First-principles data

A15 Mo3Ge (Pm-3n) was studied in GGA-PBEsol, where its D$_{calc}$ equals 10.12 g/cm^3, its nearest-neighbor distance averaged over all atoms equals 2.527 Å, its unit-cell edge length a equals 4.908 Å and its average distance from the Ge site to its 12 nearest neighbors equals 2.744 Å. In the lab, it shows a density of 9.7 g/cm³ (cubic) and a = 4.932 Å (β-W type).
L12 TaCo$_3$ (+2% uniaxial strain along [001]) was studied in GGA-PBEsol, where its D$_{calc}$ equals 12.75 g/cm^3, its nearest-neighbor distance averaged over all atoms equals 2.522 Å, its shortest Ta nearest-neighbour distance equals 2.522 Å, its longest Ta bond length in the first coordination shell equals 2.556 Å and its average strain perpendicular to the loading direction equals -0.628 %. As measured, unstrained TaCo3 (α, Cu3Au type, Pm-3m) has a density of 12.25 g/cm³ (X-ray density, metastable phase, X-ray diffraction).
Within r²SCAN, vacancy-ordered double perovskite Rb2SnCl6 (Fm-3m) is found to have a D$_{calc}$ of 3.186 g/cm^3, a nearest-neighbor distance averaged over all atoms of 2.702 Å, a unit-cell edge length a of 10.15 Å and an average distance from the Sn site to its 6 nearest neighbors of 2.447 Å. Measurements on it find a = 10.02 Å (single crystal, 105 K, single-crystal X-ray diffraction).
ZrScN$_2$ (zirconium scandium nitride) (No. 59) (2 + 2 superlattice) was studied in GGA-PBEsol, where its D$_{calc}$ equals 5.954 g/cm^3, its nearest-neighbor distance averaged over all atoms equals 2.244 Å, its unit-cell edge length a equals 3.187 Å, its unit-cell parameter b equals 4.510 Å, its c-axis lattice parameter equals 6.373 Å and its average bond length from Zr to its 6 closest atoms equals 2.259 Å.
Within r²SCAN, vacancy-ordered double perovskite cesium hexabromostannate(IV) (No. 225) is found to have a D$_{calc}$ of 4.336 g/cm^3, a nearest-neighbor distance averaged over all atoms of 2.909 Å, a unit-cell edge length a of 10.98 Å and an average distance from the Sn site to its 6 nearest neighbors of 2.630 Å. As measured, Cs2SnBr6 (Fm-3m) has a = 10.8 Å.
Within GGA-PBEsol, the W-Ti compound W$_7$Ti (No. 115) is found to have a D$_{calc}$ of 17.45 g/cm^3, a nearest-neighbor distance averaged over all atoms of 2.582 Å, a unit-cell edge length a of 5.042 Å, a c-axis lattice parameter of 4.996 Å and an average distance from the Ti site to its 14 nearest neighbors of 2.920 Å.
LiLa3 (Pm-3m) was studied in GGA-PBEsol, where its D$_{calc}$ equals 5.641 g/cm^3, its nearest-neighbor distance averaged over all atoms equals 3.533 Å, its unit-cell edge length a equals 4.996 Å, its average bond length from La to its 12 closest atoms equals 3.533 Å and its average bond length from Li to its 12 closest atoms equals 3.533 Å.
MoZr3N4 (P-6m2) was studied in GGA-PBEsol, where its D$_{calc}$ equals 7.869 g/cm^3, its nearest-neighbor distance averaged over all atoms equals 2.217 Å, its unit-cell edge length a equals 3.078 Å, its c-axis lattice parameter equals 10.95 Å and its average distance from the Mo site to its 6 nearest neighbors equals 2.181 Å.
InAl2N3 (P3m1) was studied in GGA-PBEsol, where its D$_{calc}$ equals 4.844 g/cm^3, its nearest-neighbor distance averaged over all atoms equals 1.922 Å, its unit-cell edge length a equals 3.227 Å, its c-axis lattice parameter equals 8.011 Å and its average distance from the In site to its 4 nearest neighbors equals 2.099 Å.
Within GGA-PBEsol, Ga$_2$AlAs$_3$ (gallium aluminum arsenide) (No. 119) (remark: doubtful) is found to have a D$_{calc}$ of 4.753 g/cm^3.
VNb$_2$CN$_2$ (No. 187) was studied in GGA-PBEsol, where its D$_{calc}$ equals 7.563 g/cm^3, its nearest-neighbor distance averaged over all atoms equals 2.150 Å, its unit-cell edge length a equals 2.902 Å, its c-axis lattice parameter equals 8.331 Å and its average distance from the V site to its 6 nearest neighbors equals 2.098 Å.
Within GGA-PBEsol, the Cu-Al compound CuAl (No. 221) is found to have a D$_{calc}$ of 5.811 g/cm^3, a nearest-neighbor distance averaged over all atoms of 2.561 Å, a unit-cell edge length a of 2.957 Å and an average distance from the Cu site to its 8 nearest neighbors of 2.561 Å. As measured, CuAl (body-centered orthorhombic) has a density of 5.13 g/cm³.
Ag$_4$Br$_3$Cl (No. 221) was studied in GGA-PBEsol, where its D$_{calc}$ equals 6.607 g/cm^3, its nearest-neighbor distance averaged over all atoms equals 2.811 Å, its unit-cell edge length a equals 5.621 Å, its average bond length from Cl to its 6 closest atoms equals 2.811 Å and its average bond length from Br to its 6 closest atoms equals 2.811 Å.
Within GGA-PBEsol, ditungsten nitride (No. 141) is found to have a D$_{calc}$ of 17.76 g/cm^3, a nearest-neighbor distance averaged over all atoms of 2.097 Å, a unit-cell edge length a of 4.252 Å, a c-axis lattice parameter of 7.899 Å and an average distance from the W site to its 3 nearest neighbors of 2.118 Å. In the lab, W2N (cubic, Fm-3m) shows a density of 17.7 g/cm³.
Within GGA-PBEsol, Heusler ZrNi$_2$In is found to have a D$_{calc}$ of 8.876 g/cm^3, a nearest-neighbor distance averaged over all atoms of 2.699 Å, a unit-cell edge length a of 6.232 Å and an average distance from the Ni site to its 8 nearest neighbors of 2.699 Å. In the lab, ZrNi2In (Fm-3m) shows a = 6.288 Å.
Within GGA-PBEsol, caesium auride (No. 221) (+0.8% biaxial strain in the (110) plane) is found to have a D$_{calc}$ of 7.577 g/cm^3, a nearest-neighbor distance averaged over all atoms of 3.592 Å, a shortest Au nearest-neighbour distance of 3.592 Å, a longest Au bond length in the first coordination shell of 3.623 Å and an ε$_⊥$ (normal to the (110) plane) of -0.496 %. Measurements on unstrained CsAu (CsCl type, Pm-3m) find a density of 7.065 g/cm³.
Within GGA-PBEsol, IrPtAg2 (P4/mmm) is found to have a D$_{calc}$ of 16.14 g/cm^3, a nearest-neighbor distance averaged over all atoms of 2.707 Å, a unit-cell edge length a of 2.707 Å, a c-axis lattice parameter of 8.465 Å and an average distance from the Ag site to its 12 nearest neighbors of 2.805 Å.
Within GGA-PBEsol, GaInN$_2$ (gallium indium nitride) (No. 160) is found to have a D$_{calc}$ of 6.604 g/cm^3, a nearest-neighbor distance averaged over all atoms of 1.992 Å, a unit-cell edge length a of 3.347 Å, a c-axis lattice parameter of 16.53 Å and an average distance from the In site to its 4 nearest neighbors of 2.117 Å.
CsCl-type RhMg (Pm-3m) was studied in GGA-PBEsol, where its D$_{calc}$ equals 7.208 g/cm^3, its nearest-neighbor distance averaged over all atoms equals 2.670 Å, its unit-cell edge length a equals 3.083 Å and its average distance from the Mg site to its 8 nearest neighbors equals 2.670 Å. When it is measured, a = 3.099 Å (X-ray powder diffraction).
VNbCN (No. 160) was studied in GGA-PBEsol, where its D$_{calc}$ equals 7.209 g/cm^3, its nearest-neighbor distance averaged over all atoms equals 2.098 Å, its unit-cell edge length a equals 3.031 Å, its c-axis lattice parameter equals 14.76 Å and its average distance from the V site to its 6 nearest neighbors equals 2.102 Å.
ScGaN$_2$ (scandium gallium nitride) (No. 166) was studied in GGA-PBEsol, where its D$_{calc}$ equals 5.762 g/cm^3, its nearest-neighbor distance averaged over all atoms equals 2.163 Å, its unit-cell edge length a equals 3.090 Å, its c-axis lattice parameter equals 29.83 Å and its average distance from the Ga site to its 6 nearest neighbors equals 2.148 Å.
ScYN$_2$ (scandium yttrium nitride) (No. 160) was studied in GGA-PBEsol, where its D$_{calc}$ equals 4.197 g/cm^3, its nearest-neighbor distance averaged over all atoms equals 2.131 Å, its unit-cell edge length a equals 3.563 Å, its c-axis lattice parameter equals 17.47 Å and its average distance from the Y site to its 4 nearest neighbors equals 2.230 Å.
Ni$_2$C (nickel carbide) (No. 140) was studied in GGA-PBEsol, where its D$_{calc}$ equals 8.478 g/cm^3, its nearest-neighbor distance averaged over all atoms equals 2.064 Å, its unit-cell edge length a equals 4.719 Å, its c-axis lattice parameter equals 4.552 Å and its average distance from the C site to its 10 nearest neighbors equals 2.106 Å.
Within GGA-PBEsol, rock-salt ScSe (Fm-3m) is found to have a D$_{calc}$ of 5.222 g/cm^3, a nearest-neighbor distance averaged over all atoms of 2.701 Å, a unit-cell edge length a of 5.402 Å and an average distance from the Sc site to its 6 nearest neighbors of 2.701 Å. Experiment gives it a = 5.437 Å (diffraction).